Experiment gives Sn2Cs2O3 (Pnma) a volume of 26.63 Å³/atom (diffraction). r2SCAN+rVV10 predicts that Sn2Cs2O3 [No. 62] has a mean atomic volume of 26.2 Å^3/atom.

r2SCAN meta-GGA predicts that ThC3 [No. 166] has a mean atomic volume of 16.9 Å^3/atom.

Boltzmann equation in PET-MAD, on a structure that the potential relaxed and DFT didn't gives PdSeS [No. 14] (temperature: 300) a Tr(κL)/3 at 300 K (BTE, ML interatomic potential) of 14.05 W/m-K, a κph at 300 K along the most thermally conductive direction, from the BTE using a machine learning potential (MLP) of 24.32 W/m-K, a lowest directional lattice thermal conductivity at 300 K from the Boltzmann transport equation with a machine-learning interatomic potential of 0.59 W/m-K, a ratio of maximum to minimum directional lattice thermal conductivity at 300 K from the Boltzmann transport equation with a machine learning interatomic potential of 41.54, an orientation-averaged phonon thermal conductivity at 300 K excluding phonon-isotope scattering (BTE with MLIP force constants) of 14.66 W/m-K and an average phonon linewidth as a percentage of frequency at 300 K from a BTE calculation with a machine learning potential (MLP) of 0.7 %.

r2SCAN+U predicts that Al2NiO4 [No. 74] has a minimum VB1–VB2 splitting over states near the VBM of 0.19 eV, a hole effective mass in the lightest direction of 0.62 m₀, a separation ΔE between the top valence band and the next lower band at the hole band edge of 0.39 eV, a magnitude of the exchange splitting of the conduction band edge of 0.00 eV and an energy separation between the VBM and the opposite-spin valence band edge of 0.00 eV.

r2SCAN meta-GGA gives CaCs2H4 [No. 139] a magnetic moment of 0.00 μB/atom.

PBEsol, quasi-harmonic to first order gives Pd2TbP2 [No. 139] an average linear thermal expansion coefficient at 300 K (PBEsol) of 13.5 ppm/°C, a mean linear CTE (300–1000 K, PBEsol) of 14.2 ppm/°C, a Grüneisen γ (PBEsol, 300 K) of 2.49 and a PBEsol thermal pressure coefficient at 300 K of 5.98 MPa/K.

r2SCAN+rVV10 predicts that SrGe2Br6 [No. 19] has a density of 3.84 g/cm³ and a cohesive energy (E_coh) of 3.25 eV atom⁻¹.

r2SCAN, of the electrons alone, at long wavelengths predicts that KSbS2 [No. 15] has an optical birefringence of 0.708 and a refractive index n of 2.310.

r2SCAN meta-GGA gives Na2SrTa2O7 [I4/mmm] an ε_inf of 3.86, a frequency of the lowest-lying optical mode of -44 cm^-1 and a highest zone-centre vibrational frequency including the LO shift of 864 cm^-1.

DFT (PBE) gives Lu2BC2 [I4/mmm] a magnetic moment of 0.00 μB/atom.

r2SCAN+rVV10 gives PbTlSF [No. 160] a heat of formation of -1.25 eV atom⁻¹.

r2SCAN meta-GGA predicts that KLiIn2Sb2 [P3m1] has a magnetic moment of 0.00 μB/atom.

DFT (PBEsol) predicts that Pd2Sr2H [No. 123] has a mean atomic volume of 19.9 Å^3/atom.

anisotropic Eliashberg theory in PBEsol predicts that ZrGa [I41/amd] has a superconducting transition temperature from anisotropic Eliashberg theory of 0.0 K.

derived from perturbation theory for the dielectric response (r2SCAN) gives NbTlOI4 [No. 5] an in-plane optical anisotropy Δn of 0.596.

r2SCAN+rVV10 gives MoGeSi [No. 129] a density of 7.71 g/cm³, a cohesive energy (E_coh) of 5.27 eV atom⁻¹ and a DOS at the Fermi level of 0.076 per eV per atom.